compound  space group  system  method  result  observed
CaCoSb<sub>2</sub>  P4/nmm  at 8 GPa  DFT (PBEsol)  lattice parameter along the a axis 4.156 Å; lattice constant c 9.233 Å; crystallographic density D<sub>x</sub> 7.133 g/cm^3; average nearest-neighbor distance ⟨d<sub>NN</sub>⟩ 2.736 Å; distance from antimony to the closest atom in its first coordination shell 2.475 Å; longest Sb bond length in the first coordination shell 3.156 Å  -
TaWSSe<sub>3</sub>  P-3m1  -  r²SCAN+D3(BJ)  lattice parameter along the a axis 3.338 Å; lattice constant c 25.67 Å; crystallographic density D<sub>x</sub> 8.495 g/cm^3; average nearest-neighbor distance ⟨d<sub>NN</sub>⟩ 2.520 Å; distance from tungsten to the closest atom in its first coordination shell 2.437 Å; longest W bond length in the first coordination shell 2.544 Å  -
Ta<sub>5</sub>Nb<sub>4</sub>  Fmmm  -2.25% uniaxial strain along [010]  DFT (r2SCAN)  lattice parameter along the a axis 4.708 Å; lattice constant b 9.693 Å; lattice constant c 14.14 Å; crystallographic density D<sub>x</sub> 13.13 g/cm^3; average nearest-neighbor distance ⟨d<sub>NN</sub>⟩ 2.840 Å; distance from tantalum to the closest atom in its first coordination shell 2.840 Å  -
Ba3Bi2O7  I4/mmm  -  DFT (r2SCAN)  lattice parameter along the a axis 4.378 Å; lattice constant c 22.18 Å; crystallographic density D<sub>x</sub> 7.357 g/cm^3; average nearest-neighbor distance ⟨d<sub>NN</sub>⟩ 2.328 Å  -
Zr<sub>4</sub>TaN<sub>4</sub>  I4/m  -  DFT (r2SCAN)  lattice parameter along the a axis 7.091 Å; lattice constant c 4.639 Å; crystallographic density D<sub>x</sub> 8.570 g/cm^3; average nearest-neighbor distance ⟨d<sub>NN</sub>⟩ 2.218 Å; distance from tantalum to the closest atom in its first coordination shell 2.208 Å; longest Ta bond length in the first coordination shell 2.208 Å  -
Co<sub>3</sub>Ni<sub>3</sub>Ge<sub>2</sub>Si<sub>4</sub>  Pm  at 4 GPa  DFT (r2SCAN)  lattice parameter along the a axis 5.605 Å; lattice constant b 3.205 Å; lattice constant c 7.671 Å; crystallographic density D<sub>x</sub> 7.385 g/cm^3; average nearest-neighbor distance ⟨d<sub>NN</sub>⟩ 2.301 Å; distance from silicon to the closest atom in its first coordination shell 2.265 Å  -
C6H4S4  P-1  at 2 GPa  r²SCAN+D3(BJ)  lattice parameter along the a axis 7.414 Å; lattice constant b 8.118 Å; lattice constant c 12.26 Å; crystallographic density D<sub>x</sub> 1.924 g/cm^3; average nearest-neighbor distance ⟨d<sub>NN</sub>⟩ 1.304 Å; distance from carbon to the closest atom in its first coordination shell 1.077 Å  C6H4S4 (P-1): a = 8.31, b = 12.78, c = 7.958 Å (100 K, X-ray diffraction, on the paper's own axes)
TiAu6In  C2/m  -  DFT (r2SCAN)  lattice parameter along the a axis 9.162 Å; lattice constant b 4.130 Å; lattice constant c 8.289 Å; crystallographic density D<sub>x</sub> 15.78 g/cm^3; average nearest-neighbor distance ⟨d<sub>NN</sub>⟩ 2.864 Å; interaxial angle β in the conventional cell 115.6 deg  -
Pd<sub>2</sub>Cu<sub>2</sub>Ag<sub>3</sub>  Cm  -  DFT (r2SCAN)  lattice parameter along the a axis 8.893 Å; lattice constant b 3.836 Å; lattice constant c 6.226 Å; crystallographic density D<sub>x</sub> 10.48 g/cm^3; average nearest-neighbor distance ⟨d<sub>NN</sub>⟩ 2.720 Å; interaxial angle β in the conventional cell 98.16 deg  -
Mo<sub>4</sub>IrRhCu<sub>2</sub>  P4/mmm  -1.5% biaxial strain in the (001) plane  DFT (r2SCAN)  lattice parameter along the a axis 3.660 Å; lattice constant c 8.312 Å; crystallographic density D<sub>x</sub> 12.02 g/cm^3; average nearest-neighbor distance ⟨d<sub>NN</sub>⟩ 2.588 Å; distance from rhodium to the closest atom in its first coordination shell 2.588 Å; longest Rh bond length in the first coordination shell 2.770 Å  -
Ca2Pd3O5  Cmmm  at 15 GPa  DFT (r2SCAN)  lattice parameter along the a axis 3.995 Å; lattice constant b 19.63 Å; lattice constant c 2.926 Å; crystallographic density D<sub>x</sub> 6.937 g/cm^3; average nearest-neighbor distance ⟨d<sub>NN</sub>⟩ 2.064 Å; mean bond length between the Ca site and its 8 nearest neighbours 2.435 Å  -
C<sub>10</sub>H<sub>12</sub>N<sub>2</sub>O<sub>8</sub>S<sub>2</sub>  P-1  -  r²SCAN+D3(BJ)  lattice parameter along the a axis 6.820 Å; lattice constant b 6.901 Å; lattice constant c 7.881 Å; crystallographic density D<sub>x</sub> 1.698 g/cm^3; average nearest-neighbor distance ⟨d<sub>NN</sub>⟩ 1.185 Å  -
NiCd<sub>3</sub>  Pm-3m  -  DFT (PBEsol)  lattice parameter along the a axis 4.095 Å; crystallographic density D<sub>x</sub> 9.575 g/cm^3; average nearest-neighbor distance ⟨d<sub>NN</sub>⟩ 2.896 Å  -
Pb<sub>3</sub>Si<sub>13</sub>  R3m  -  DFT (r2SCAN)  lattice parameter along the a axis 4.022 Å; lattice constant c 79.65 Å; crystallographic density D<sub>x</sub> 4.405 g/cm^3; average nearest-neighbor distance ⟨d<sub>NN</sub>⟩ 2.402 Å; distance from lead to the closest atom in its first coordination shell 2.564 Å; longest Pb bond length in the first coordination shell 2.663 Å  -
Ti2S3Te  P3m1  at 2 GPa  r²SCAN+D3(BJ)  lattice parameter along the a axis 3.449 Å; lattice constant c 11.65 Å; crystallographic density D<sub>x</sub> 4.422 g/cm^3; average nearest-neighbor distance ⟨d<sub>NN</sub>⟩ 2.460 Å; distance from sulfur to the closest atom in its first coordination shell 2.364 Å; longest S bond length in the first coordination shell 2.427 Å  -
C<sub>6</sub>H<sub>8</sub>N<sub>2</sub>O<sub>2</sub>  P2<sub>1</sub>/c  -  HSE06+D3  lattice parameter along the a axis 4.126 Å; lattice constant b 8.887 Å; lattice constant c 8.702 Å; crystallographic density D<sub>x</sub> 1.496 g/cm^3; average nearest-neighbor distance ⟨d<sub>NN</sub>⟩ 1.162 Å; interaxial angle β in the conventional cell 102.9 deg  a = 3.997, b = 8.918, c = 8.925 Å (single crystal, 173 K, single-crystal X-ray diffraction, on the paper's own axes)
Ba2La2Cu2Se3S3  Pm  -  hybrid DFT (HSE06)  lattice parameter along the a axis 8.970 Å; lattice constant b 4.202 Å; lattice constant c 9.093 Å; crystallographic density D<sub>x</sub> 5.026 g/cm^3; average nearest-neighbor distance ⟨d<sub>NN</sub>⟩ 2.725 Å; interaxial angle β in the conventional cell 102.5 deg  -
ordered Zn0.5Cd0.5S0.25Se0.25Te0.5  Amm2  -  DFT (PBEsol)  lattice parameter along the a axis 4.200 Å; lattice constant b 8.551 Å; lattice constant c 12.06 Å; crystallographic density D<sub>x</sub> 5.533 g/cm^3; average nearest-neighbor distance ⟨d<sub>NN</sub>⟩ 2.510 Å; distance from sulfur to the closest atom in its first coordination shell 2.420 Å  -
Pb6SnSSe6  R3m  -  DFT (PBEsol)  lattice parameter along the a axis 4.279 Å; lattice constant c 73.40 Å; crystallographic density D<sub>x</sub> 7.996 g/cm^3; average nearest-neighbor distance ⟨d<sub>NN</sub>⟩ 3.015 Å  -
CdHg<sub>2</sub>S<sub>2</sub>Se  R3m  -  DFT (r2SCAN)  lattice parameter along the a axis 4.249 Å; lattice constant c 31.18 Å; crystallographic density D<sub>x</sub> 6.712 g/cm^3; average nearest-neighbor distance ⟨d<sub>NN</sub>⟩ 2.578 Å; distance from sulfur to the closest atom in its first coordination shell 2.553 Å; longest S bond length in the first coordination shell 2.585 Å  -
Ti<sub>5</sub>Sb  Cmmm  -  DFT (r2SCAN)  lattice parameter along the a axis 4.043 Å; lattice constant b 13.18 Å; lattice constant c 3.990 Å; crystallographic density D<sub>x</sub> 5.640 g/cm^3; average nearest-neighbor distance ⟨d<sub>NN</sub>⟩ 2.840 Å  -
β1-trinickel silicide  -  -  DFT (r2SCAN)  lattice parameter along the a axis 3.465 Å; crystallographic density D<sub>x</sub> 8.153 g/cm^3; average nearest-neighbor distance ⟨d<sub>NN</sub>⟩ 2.450 Å  a = 3.506 Å, density = 7.87 g/cm³
CoCu<sub>3</sub>Al<sub>6</sub>  P3m1  -1% uniaxial strain along [1-100]  DFT (r2SCAN)  lattice parameter along the a axis 4.052 Å; lattice constant c 9.835 Å; crystallographic density D<sub>x</sub> 4.853 g/cm^3; average nearest-neighbor distance ⟨d<sub>NN</sub>⟩ 2.414 Å; distance from cobalt to the closest atom in its first coordination shell 2.372 Å; longest Co bond length in the first coordination shell 2.762 Å  -
CoWAs2  P63/mmc  -  DFT (r2SCAN)  lattice parameter along the a axis 3.437 Å; lattice constant c 11.60 Å; crystallographic density D<sub>x</sub> 10.99 g/cm^3; average nearest-neighbor distance ⟨d<sub>NN</sub>⟩ 2.409 Å  -